Calculated properties

Q: What does MACE-MPA-0 (machine-learned potential) give for Sr5In (space group R32, No. 155)?
A: The formation enthalpy is -0.03 eV atom⁻¹.

Q: What does PET-MAD-S 1.6 (machine-learned potential) give for SrCa3Te3S (space group Amm2, No. 38)?
A: The formation enthalpy is -2.06 eV atom⁻¹.

Task: estimate the PBEsol+D3(BJ)-ATM result for Rb2SeCl4Br2 (space group I4/mmm, No. 139).
Answer: formation enthalpy -1.30 eV atom⁻¹

Task: estimate the MACE-MPA-0 (machine-learned potential) result for Ba3Be3AsP2H3 (space group R3, No. 146).
Answer: formation enthalpy -0.67 eV atom⁻¹

Q: What does SevenNet-0 (machine-learned potential) give for TaSbO5 (space group P4/n)?
A: The formation enthalpy is -2.02 eV atom⁻¹.

Task: estimate the r2SCAN result for LuGeTe (space group P4/nmm) (remark: doubtful: it includes the strain energy of another functional's geometry).
Answer: formation enthalpy -0.91 eV atom⁻¹

Task: estimate the WC result for K2BaS2 (space group I4/mmm, No. 139).
Answer: formation enthalpy -1.20 eV atom⁻¹

Q: What does PBEsol give for HfGe2TiO8 (space group Cmmm, No. 65)?
A: The formation enthalpy is -2.55 eV atom⁻¹.

Q: What does PBEsol give for HfCuSi2 (space group P4/nmm, No. 129)?
A: The formation enthalpy is -0.55 eV atom⁻¹.

Q: What does mBEEF give for YLuSi2O7 (space group C2)?
A: The formation enthalpy is -3.56 eV atom⁻¹.

Task: estimate the r²SCAN+SOC result for MgTa3C (space group Pm-3m, No. 221) (remark: doubtful: it includes the strain energy of another functional's geometry).
Answer: formation enthalpy -0.03 eV atom⁻¹

Experimentally, Ti3Al (P63/mmc) has a formation enthalpy of -100 kJ/mol.
Task: estimate the PET-OMAD-S (machine-learned potential) result for Ti3Al (space group Pmmn, No. 59).
Answer: formation enthalpy -0.27 eV atom⁻¹